Q: What does r²SCAN give for TiRh4In3 (space group I4/mmm)?
A: The cell parameter a is 4.310 Å, the cell length c is 13.83 Å, the ρ is 10.39 g/cm³ and the average nearest-neighbor distance is 2.740 Å.

Task: estimate the r2SCAN+D3(BJ) result for C5H6N2O5 (space group P-1, no. 2) (-2.4% equibiaxial strain in (001)).
Answer: cell parameter a 5.658 Å, cell parameter along the b axis 6.466 Å, cell length c 9.596 Å, ρ 1.847 g/cm³, average nearest-neighbor distance 1.112 Å and minimum first-shell coordination distance d_min of C 1.078 Å
Experimentally, C5H6N2O5 (P-1) has a = 5.899, b = 6.929, c = 9.592 Å (single crystal, 298 K, single-crystal X-ray diffraction, on the paper's own axes).

Q: What does GGA-PBEsol give for Co2Pt2PdNi (space group P4mm, no. 99) (+1.5% equibiaxial strain in (001))?
A: The cell parameter a is 2.698 Å, the cell length c is 10.69 Å, the ρ is 14.36 g/cm³, the average nearest-neighbor distance is 2.600 Å, the minimum first-shell coordination distance d_min of Pd is 2.590 Å and the longest Pd bond length in the first coordination shell is 2.698 Å.

Q: What does r2SCAN+D3(BJ) give for C28H22O2S4 (space group P21/c, no. 14) (at p = 3 GPa)?
A: The cell parameter a is 10.13 Å, the cell parameter along the b axis is 5.132 Å, the cell length c is 19.98 Å, the ρ is 1.688 g/cm³, the average nearest-neighbor distance is 1.189 Å and the minimum first-shell coordination distance d_min of C is 1.076 Å.
As measured, C28H22O2S4 (P21/c) has a = 10.771, b = 5.514, c = 20.877 Å (single crystal, 293 K, single-crystal X-ray diffraction, on the paper's own axes).

Task: estimate the r²SCAN result for V2Au (space group C2/m, no. 12) (+0.5% equibiaxial strain in (100)).
Answer: cell parameter a 9.319 Å, cell parameter along the b axis 3.187 Å, cell length c 6.227 Å, ρ 11.27 g/cm³, average nearest-neighbor distance 2.558 Å and minimum first-shell coordination distance d_min of V 2.471 Å

Task: estimate the HSE06 result for La2YScO6 (space group P-6m2, no. 187) (under uniaxial strain of -2% in the [0001] direction).
Answer: cell parameter a 6.075 Å, cell length c 6.029 Å, ρ 4.375 g/cm³, average nearest-neighbor distance 2.244 Å, minimum first-shell coordination distance d_min of Sc 2.197 Å and longest Sc bond length in the first coordination shell 2.197 Å

Q: What does r²SCAN give for V4Ru8Ga3Si (space group Pmmm, no. 47) (under uniaxial strain of -2% in the [010] direction)?
A: The cell parameter a is 5.993 Å, the cell parameter along the b axis is 5.837 Å, the cell length c is 6.010 Å, the ρ is 9.870 g/cm³, the average nearest-neighbor distance is 2.567 Å and the minimum first-shell coordination distance d_min of Si is 2.559 Å.

Task: estimate the GGA-PBEsol result for HgZnSSe (space group R3m, no. 160) (-1.5% equibiaxial strain in (0001)).
Answer: cell parameter a 3.972 Å, cell length c 20.52 Å, ρ 6.698 g/cm³, average nearest-neighbor distance 2.426 Å, minimum first-shell coordination distance d_min of Hg 2.494 Å and longest Hg bond length in the first coordination shell 2.610 Å

Q: What does HSE06 give for InGaS3 (space group P61, no. 169) (under uniaxial strain of -3% in the [0001] direction)?
A: The cell parameter a is 6.851 Å, the cell length c is 17.59 Å, the ρ is 3.912 g/cm³, the average nearest-neighbor distance is 2.313 Å, the minimum first-shell coordination distance d_min of Ga is 2.254 Å and the longest Ga bond length in the first coordination shell is 2.302 Å.
When unstrained InGaS3 (hexagonal, P65) is measured, a = 6.6, c = 17.9 Å (single crystal, 100 K, single-crystal X-ray diffraction).

Q: What does r²SCAN give for InBiS2 (space group R-3m, no. 166) (+1.6% equibiaxial strain in (0001))?
A: The cell parameter a is 3.813 Å, the cell length c is 25.22 Å, the ρ is 6.085 g/cm³, the average nearest-neighbor distance is 2.663 Å, the minimum first-shell coordination distance d_min of Bi is 2.772 Å and the longest Bi bond length in the first coordination shell is 2.772 Å.

Q: What does HSE06+D3 give for C3H5NTe2 (space group P-1, no. 2) (at p = 2 GPa)?
A: The cell parameter a is 5.522 Å, the cell parameter along the b axis is 6.893 Å, the cell length c is 8.044 Å, the ρ is 3.545 g/cm³, the average nearest-neighbor distance is 1.275 Å and the minimum first-shell coordination distance d_min of C is 1.086 Å.

Q: What does GGA-PBEsol give for NdIrSb (space group I41md) (at 3 GPa) (remark: doubtful: the cell may not be fully relaxed)?
A: The cell parameter a is 4.066 Å and the cell length c is 16.55 Å.